Simulation summary

When FeB-type TiSi [Pnma] (+1.5% uniaxial strain along [001]) is calculated with PET-MAD-S 1.6 (machine-learned potential), the volume per atom is 15.0 A^3/atom. When Fe4Co3Ni [P4/mmm] (+0.5% uniaxial strain along [110]) is calculated with MACE-MPA-0 (machine-learned potential), the volume per atom is 11.7 A^3/atom. We ran LDA+U on MnNiF4 [Cmmm] (remark: not the ground state) and found that its volume per atom is 11.3 A^3/atom. When Ti₃AlN [#221] (-1.5% [110] uniaxial strain) is calculated with DFT-PBE, the volume per atom is 14.0 A^3/atom. When SmB₅P [#99] (+2.4% [001] uniaxial strain) is calculated with DFT-PBE, the volume per atom is 11.8 A^3/atom. We ran DFT-PBE on bcc chromium metal (remark: doubtful) and found that its volume per atom is 11.5 A^3/atom. In the lab, Cr (Im-3m) shows a volume of 11.99 Å³/atom (diffraction). We ran WC on Heusler Ni₂MnSn and found that its volume per atom is 13.3 A^3/atom. Experimentally, it has a volume of 13.91 Å³/atom (diffraction). When La₁₁Co₄In₉ [#65] is calculated with DFT-PBE, the volume per atom is 27.2 A^3/atom.